Simulation summary

crystal & space group & case & functional & remark & volume [Å³/atom] & experimental value \\
\hline
FeTi2P2Cl2 & Cm & - & PET-OMat-S (machine-learned potential) & - & 19.3 & - \\
TaGeSi & I4mm, no. 107 & -2% [110] uniaxial strain & GGA-PBE & - & 15.4 & - \\
In2GaSb3 & Imm2, no. 44 & - & PET-OMat-S (machine-learned potential) & - & 34.3 & - \\
PtNiSi2 & Pmn2_1, no. 31 & pressure: 3 GPa & PET-OMat-S (machine-learned potential) & - & 13.6 & - \\
InGaAl2N4 & Cm, no. 8 & +0.8% (001) biaxial strain & GGA-PBE & - & 12.3 & - \\
MgCu2 & I4/mmm, no. 139 & -1.5% [100] uniaxial strain & WC & - & 13.7 & unstrained MgCu2 (Fd-3m): volume 14.42 Å³/atom (diffraction) \\
Rb2HgF4 & I4/mmm, no. 139 & pressure: 2 GPa & GGA-PBEsol & - & 19.6 & - \\
GaAl6As6Sb & R3m, no. 160 & -0.5% (0001) biaxial strain & GGA-PBE & - & 24.3 & - \\
AgAsS2 & R-3m, no. 166 & - & PBE+D3(BJ) & - & 18.5 & AgAsS2 (R-3): volume 21.44 Å³/atom (diffraction) \\
Li2TaNbO6 & R3, no. 146 & +1.5% (11-20) biaxial strain & GGA-PBEsol & - & 10.7 & - \\
LaLuAl2O6 & I-42m, no. 121 & pressure: 1.5 GPa & MACE-MPA-0 (machine-learned potential) & - & 10.5 & - \\
Cd8S5Se3 & P3m1 & - & r²SCAN & - & 26.6 & - \\
Ti3PdSi4 & Pm, no. 6 & -2% (001) biaxial strain & PET-MAD-S 1.6 (machine-learned potential) & - & 14.6 & - \\
AuInSSe & R3m, no. 160 & - & SevenNet-l3i5 (machine-learned potential) & - & 24.7 & - \\
Ta2SiS & Amm2 & - & GGA-PBEsol & - & 16.2 & - \\
GeSb2Te4 (GST124) & R-3m, no. 166 & +0.5% (10-10) biaxial strain & GGA-PBE & - & 31.0 & - \\
PbS (lead sulfide) & I4/mmm, no. 139 & - & rev-vdW-DF2 & - & 26.5 & PbS (Fm-3m): volume 25.91 Å³/atom (150 K, diffraction) \\
Co2Pd & I4/mcm, no. 140 & - & GGA-PBEsol & - & 13.1 & - \\
alpha-Sn & Fd-3m & - & PBEsol+SOC & - & 35.1 & volume 34.19 Å³/atom (diffraction) \\
Li2NbSe2 & P-4m2 & +1.6% biaxial strain in the (001) plane & MACE-MPA-0 (machine-learned potential) & doubtful: it relaxed to a cell whose proportions differ from the given one's by over 8% & 20.9 & - \\
Y2GaAlN4 & Cmmm, no. 65 & - & MACE-MPA-0+D3(BJ) (machine-learned potential) & - & 12.5 & - \\
Hg2AsBr & P3m1 & - & MACE-MPA-0 (machine-learned potential) & - & 33.3 & - \\
LaLuO3 (lanthanum lutetium oxide) & P-3m1, no. 164 & - & MACE-MPA-0 (machine-learned potential) & - & 14.6 & - \\
manganese aluminum boride MAB phase & - & - & SevenNet-l3i5 (machine-learned potential) & - & 9.1 & volume 9.35 Å³/atom (diffraction) \\
molybdomenite (lead selenite) & - & - & GGA-PBEsol & - & 15.6 & volume 16.00 Å³/atom (diffraction) \\
Cs2TlNiF6 & Fm-3m & at 5 GPa & LDA & - & 15.4 & - \\
EuGa2 & P6/mmm & - & GGA-PBEsol & - & 21.6 & volume 24.63 Å³/atom (diffraction) \\
Cs2AgYCl6 & Fm-3m & +2% biaxial strain in the (001) plane & GGA-PBEsol & - & 30.1 & - \\
SrZrPd2P2 & R3m, no. 160 & - & GGA-PBEsol & - & 20.4 & - \\
SnBi2Te4 & I-4m2, no. 119 & - & GGA-PBEsol & - & 34.2 & - \\
GeSi3 & P-4m2 & - & r²SCAN & - & 20.8 & - \\
MnCoNi & P3m1, no. 156 & +1.5% (0001) biaxial strain & MACE-MPA-0 (machine-learned potential) & - & 11.2 & - \\